Ag3Ba2InSn4 (P-4m2) by r²SCAN → mean atomic volume 27.5 Å3/atom
Cu4S4Ti (I-42m) by r2SCANh → mean atomic volume 17.3 Å3/atom
2H-CuO2Y by r²SCAN → mean atomic volume 15.3 Å3/atom
BrCrCu6O8 (Fm-3m) by r2SCAN+U → mean atomic volume 11.4 Å3/atom
tetragonal BaMoO4 by r2SCAN+U → mean atomic volume 16.8 Å3/atom [observed: volume = 16.67 Å³/atom (298 K, diffraction)]
Al2CaO4 (P21/m) by r²SCAN → mean atomic volume 10.3 Å3/atom [observed: Al2CaO4 (P21/c): volume = 12.76 Å³/atom (diffraction)]
Hf2InNb (Fm-3m) by r²SCAN → mean atomic volume 20.5 Å3/atom
SbZr (Cmcm) by vdW-DF-cx → mean atomic volume 23.0 Å3/atom
B6O18SnSr7 (R-3) by r²SCAN → mean atomic volume 13.0 Å3/atom
CLa3Sb (Cmcm) by r²SCAN → mean atomic volume 28.3 Å3/atom
Li2PRb (Pmmn) by r2SCAN+rVV10 → mean atomic volume 23.1 Å3/atom
LiTl (Fd-3m) by r²SCAN → mean atomic volume 21.8 Å3/atom [observed: LiTl (Pm-3m): volume = 20.32 Å³/atom (diffraction)]
C2HfTa2 (Immm) by r²SCAN → mean atomic volume 13.7 Å3/atom
CGa2S (I-42d) by r²SCAN → mean atomic volume 15.8 Å3/atom
ordered Hf0.75Zr0.25N (P-6m2) by r²SCAN → mean atomic volume 11.8 Å3/atom
BaCd2O3 (Immm) by HSE06 → mean atomic volume 16.0 Å3/atom